First-principles data

| formula | space group | case | theory | remark | V/N [Å³ per atom] | experiment |
|---|---|---|---|---|---|---|
| CaPdAl<sub>6</sub> | P4/mmm, tetragonal | biaxial ε<sub>∥</sub> = -2.4%, (001) plane | HSE06 hybrid DFT | - | 19.0 | - |
| LaAl<sub>2</sub>SiSn | P3m1, trigonal | - | PET-OMAD-S (machine-learned potential) | - | 23.6 | - |
| MgZn5S2Te4 | Cm | - | r2SCAN meta-GGA | - | 25.9 | - |
| B2 NiAl | Pm-3m | - | HISS | - | 11.6 | volume 11.96 Å³/atom (diffraction) |
| BeZnGe<sub>2</sub>As<sub>4</sub> | I-4, tetragonal | uniaxially strained by +1% along [110] | WC | - | 21.2 | - |
| In<sub>2</sub>Al<sub>4</sub>P<sub>5</sub>Sb | P3m1, trigonal | - | r2SCAN meta-GGA | - | 23.6 | - |
| MgS | R3m | - | r2SCAN meta-GGA | - | 22.7 | MgS (Fm-3m): volume 17.61 Å³/atom (diffraction) |
| LaHS<sub>2</sub> | P2<sub>1</sub>/m, monoclinic | uniaxially strained by -1% along [100] | PET-MAD-S 1.6 (machine-learned potential) | - | 22.3 | - |
| CsCaSb | P4/nmm | - | GGA-PBEsol | - | 41.9 | - |
| Y<sub>4</sub>Rh<sub>4</sub>Pb<sub>3</sub>Si | I4mm, tetragonal | - | r²SCAN+SOC | - | 22.1 | - |
| Mg3Pd6Ag2Au | C2/m | +1.6% biaxial strain in the (001) plane | SevenNet-l3i5 (machine-learned potential) | - | 16.6 | - |
| VGeAs | I4mm | - | PET-OMAD-S (machine-learned potential) | - | 14.4 | - |
| InAl<sub>3</sub>P<sub>3</sub>As | Pmm2, orthorhombic | P = 4.5 GPa | GGA-PBEsol | - | 21.1 | - |
| La<sub>2</sub>RhCuC | P4/mmm, tetragonal | - | vdW-DF2 | - | 23.5 | - |
| SnSi<sub>3</sub> | R3m, rhombohedral | - | HISS | - | 23.2 | - |
| In<sub>2</sub>GaAl<sub>3</sub>P<sub>6</sub> | P31m, trigonal | - | r²SCAN-L | - | 22.0 | - |
| c-BAs | - | uniaxially strained by -1.5% along [001] | r²SCAN+D3(BJ)-ATM | - | 13.4 | unstrained BAs (F-43m): volume 13.63 Å³/atom (diffraction) |
| GaAl<sub>4</sub>AsSb<sub>4</sub> | R3m, rhombohedral | biaxial ε<sub>∥</sub> = -3%, (0001) plane | PET-MAD-S 1.6 (machine-learned potential) | - | 27.0 | - |
| Zn<sub>2</sub>HgSe<sub>2</sub>Te | Cm, monoclinic | - | GGA-PBEsol | doubtful: it relaxed to a cell whose proportions differ from the given one's by over 8% | 26.2 | - |
| Mg3HgZn2S2Se4 | P1 | - | HSE06 hybrid DFT | - | 24.5 | - |
| RbNiPF<sub>6</sub> | P3, trigonal | - | GGA-PBEsol | - | 17.5 | - |
| ScV<sub>3</sub>Ru<sub>4</sub> | P4/mmm, tetragonal | - | r2SCAN meta-GGA | - | 14.0 | - |
| Pb<sub>2</sub>SnSTe<sub>2</sub> | Imm2, orthorhombic | - | r²SCAN+rVV10 | - | 30.7 | - |
| SnZn<sub>3</sub>Se<sub>2</sub>Te<sub>2</sub> | Amm2, orthorhombic | - | GGA-PBEsol | - | 26.7 | - |
| GaAl<sub>2</sub>B<sub>2</sub>N<sub>5</sub> | R3m, rhombohedral | - | GGA-PBEsol | - | 8.8 | - |
| Ta<sub>2</sub>CO | P3m1, trigonal | - | MS1 | - | 13.6 | - |
| In<sub>3</sub>GaSb<sub>4</sub> | Amm2, orthorhombic | - | GGA-PBEsol | - | 33.1 | - |
| KNaLiVTe<sub>4</sub> | I-4, tetragonal | - | SevenNet-l3i5 (machine-learned potential) | - | 33.0 | - |
| scheelite-type CaMoO<sub>4</sub> | - | - | GGA-PBEsol | - | 12.8 | volume 12.99 Å³/atom (298 K, diffraction) |
| Ba<sub>2</sub>BiSbO<sub>6</sub> | R-3, rhombohedral | - | GGA-PBEsol | - | 15.6 | volume 15.66 Å³/atom (diffraction) |
| NaLiTe | P-62m, hexagonal | - | N12 | - | 24.1 | NaLiTe (Pnma): volume 25.07 Å³/atom (diffraction) |
| AgTaCl<sub>6</sub> | R-3, rhombohedral | - | rev-vdW-DF2 | - | 24.2 | - |